{"compound": "tetragonal BiOBr", "space_group": "P4/nmm", "system": "under biaxial strain of +2.4% in the (001) plane", "method": "PBE+D3(BJ)", "remark": "without LO-TO splitting", "maximum zone-center phonon frequency (no LO-TO splitting) [cm⁻¹]": 428}
{"compound": "InGa2N3", "space_group": "Imm2", "method": "r2SCAN meta-GGA", "remark": "without LO-TO splitting", "maximum zone-center phonon frequency (no LO-TO splitting) [cm⁻¹]": 665}
{"compound": "GaAl2As2Sb", "space_group": "Imm2", "method": "MACE-MPA-0+D3(BJ) (machine-learned potential)", "remark": "without LO-TO splitting", "maximum zone-center phonon frequency (no LO-TO splitting) [cm⁻¹]": 340}
{"compound": "Pb2SSe", "space_group": "P4/mmm", "method": "SevenNet-0 (machine-learned potential)", "remark": "without LO-TO splitting", "maximum zone-center phonon frequency (no LO-TO splitting) [cm⁻¹]": 69}
{"compound": "Hg6S5Se", "space_group": "P3m1", "method": "PET-MAD-S 1.6 (machine-learned potential)", "remark": "without LO-TO splitting", "maximum zone-center phonon frequency (no LO-TO splitting) [cm⁻¹]": 274}
{"compound": "SiS2-type BeCl2", "system": "under biaxial strain of +2% in the (100) plane, other dimensions fixed", "method": "r²SCAN+D3(BJ)", "remark": "without LO-TO splitting", "maximum zone-center phonon frequency (no LO-TO splitting) [cm⁻¹]": 682}
{"compound": "BaLi9Co2", "space_group": "P6/mmm", "method": "MACE-MPA-0 (machine-learned potential)", "remark": "without LO-TO splitting", "maximum zone-center phonon frequency (no LO-TO splitting) [cm⁻¹]": 338}
{"compound": "In3La3TlGa2", "space_group": "P-6", "method": "PET-OMAD-S (machine-learned potential)", "remark": "without LO-TO splitting", "maximum zone-center phonon frequency (no LO-TO splitting) [cm⁻¹]": 200}
{"compound": "layered hexagonal AlN", "system": "uniaxial strain ∥ [0001]: -1.2%", "method": "GGA-PBE", "remark": "without LO-TO splitting", "maximum zone-center phonon frequency (no LO-TO splitting) [cm⁻¹]": 673, "experiment": "AlN (F-43m): highest zone-centre phonon = 646 cm⁻¹ (film, infrared spectroscopic ellipsometry)"}
{"compound": "SiGe", "space_group": "R-3m", "system": "uniaxial strain ∥ [11-20]: +2%", "method": "GFN1-xTB (tight binding)", "remark": "without LO-TO splitting", "maximum zone-center phonon frequency (no LO-TO splitting) [cm⁻¹]": 388, "experiment": "Si0.5Ge0.5 (diamond-type random alloy, Fd-3m): highest zone-centre phonon = 490 cm⁻¹ (film, 300 K, Raman scattering)"}
{"compound": "HfSSe", "space_group": "P3m1", "method": "PET-OMAD-S+D3(BJ) (machine-learned potential)", "remark": "without LO-TO splitting", "maximum zone-center phonon frequency (no LO-TO splitting) [cm⁻¹]": 309}
{"compound": "GeSe2", "system": "atomically thin sheet", "method": "PBE+D3", "remark": "without LO-TO splitting", "maximum zone-center phonon frequency (no LO-TO splitting) [cm⁻¹]": 281}